monoclinic P2 Sr1 [P21/m, #11] by GGA-PBEsol -> formation energy -0.76 eV/atom
monoclinic Cu2 Hg1 S2 Te2 Zr1 [C2, #5] by GGA-PBEsol -> formation energy -0.44 eV/atom
ZrHfCu [I4mm] by WC (remark: doubtful: it includes the strain energy of another functional's geometry) -> formation energy -0.13 eV/atom
cubic Ca1 Cu1 [Pm-3m, #221] by LAK -> formation energy -0.01 eV/atom
Co3SiGe2 [P-3m1] by GGA-PBEsol -> formation energy -0.23 eV/atom
hexagonal Al2 Sc1 [P6/mmm, #191] by GGA-PBEsol -> formation energy -0.47 eV/atom [experimental value: Al2 Sc1 (Fd-3m): formation enthalpy = -141.6 kJ/mol (reaction calorimetry)]
tetragonal Ca4 O10 Ti3 [I4/mmm, #139] by SevenNet-0 (machine-learned potential) -> formation energy -3.12 eV/atom [experimental value: Ca4 O10 Ti3 (orthorhombic, Pbca): formation enthalpy = -5671.8 kJ/mol, or -3.4579 eV/atom (298 K)]
Sc2InGa2N5 [P-1], P-1 order with 44% unlike pairs by r²SCAN (remark: doubtful: it includes the strain energy of another functional's geometry) -> formation energy -0.89 eV/atom
rhombohedral Al3 Rh3 Si1 [R-3m, #166] by optB86b-vdW (remark: doubtful: it includes the strain energy of another functional's geometry) -> formation energy -0.77 eV/atom
trigonal Hf2 Se3 Te3 Zr1 [P3m1, #156] by rev-vdW-DF2 -> formation energy -1.10 eV/atom
orthorhombic Ga1 In4 Sb6 Sc1 [Pmm2, #25] by r²SCAN -> formation energy -0.29 eV/atom
tetragonal Fe2 Pt1 W1 [I-4m2, #119] by GGA-PBEsol -> formation energy -0.12 eV/atom
tetragonal Ag4 Hf1 Sc3 [P4/mmm, #123] by r²SCAN+SOC -> formation energy -0.18 eV/atom
Mg3HgZnTe5 [R3m] by vdW-DF-C09 (remark: doubtful: it includes the strain energy of another functional's geometry) -> formation energy -0.57 eV/atom
In3Al2N2Sb3 [R3m] by LDA (remark: doubtful: it includes the strain energy of another functional's geometry) -> formation energy -0.01 eV/atom
hexagonal Cs1 Pb1 Sb1 [P63mc, #186] by TPSS -> formation energy -0.29 eV/atom
PbGe2SSe2 [Imm2] by r²SCAN -> formation energy -0.29 eV/atom
monoclinic Ba2 O8 Sn1 Ti2 [C2/m, #12] by GGA-PBEsol -> formation energy -2.79 eV/atom
tetragonal Ca2 Ga3 Mg1 Ni4 [P-4m2, #115] by r²SCAN -> formation energy -0.37 eV/atom
C3H3IN2O3 [P21/m] by r²SCAN+rVV10 -> formation energy -0.10 eV/atom
orthorhombic As1 Cu1 S1 [Pbcn, #60] by PET-OMat-S (machine-learned potential) -> formation energy -0.17 eV/atom [experimental value: As1 Cu1 S1 (Pnma): formation enthalpy = -64.3 kJ/mol (at 298 K, by electromotive force measurements)]
tetragonal Cu2 Ga1 S4 Sc1 [I-4, #82] by MACE-MPA-0 (machine-learned potential) -> formation energy -0.86 eV/atom
orthorhombic Al1 N4 Sc2 Y1 [Pmmm, #47] by GGA-PBEsol -> formation energy -1.73 eV/atom
Pt3Al [I4/mmm] by r²SCAN -> formation energy -0.60 eV/atom [experimental value: Pt3Al (P4/mbm): formation enthalpy = -280 kJ/mol (quoted from the de Boer 1988 and Pretorius 1991 compilations)]
trigonal Hf1 Nb1 Te4 [P-3m1, #164] by PET-OMat-S (machine-learned potential) (remark: doubtful: it includes the strain energy of another functional's geometry) -> formation energy -0.61 eV/atom
Sn3Hg3Se2Te4 [C2/m], C2/m order with 33% unlike pairs by GGA-PBEsol -> formation energy -0.21 eV/atom
tetragonal Ba3 Ge1 Hf1 O7 [I4mm, #107] by SCAN (remark: doubtful: it includes the strain energy of another functional's geometry) -> formation energy -3.08 eV/atom
monoclinic Cl2 Nb1 O1 [C2/m, #12] by rev-vdW-DF2 -> formation energy -2.01 eV/atom [experimental value: Cl2 Nb1 O1 (C2): formation enthalpy = -185.1 kcal/mol (298 K)]
cubic Ni3 Sn1 [Fm-3m, #225] by GGA-PBEsol -> formation energy -0.18 eV/atom [experimental value: Ni3 Sn1 (LT, P63/mmc): formation enthalpy = -93.8 kJ/mol (298 K)]
CaMgTi4O10 [Amm2] by r²SCAN+rVV10 (remark: doubtful: it includes the strain energy of another functional's geometry) -> formation energy -3.26 eV/atom
CoPd5 [R32] by PET-OMat-S (machine-learned potential) -> formation energy 0.04 eV/atom
Nb2V2C3N [R-3m] by PET-MAD-S 1.6 (machine-learned potential) -> formation energy -0.75 eV/atom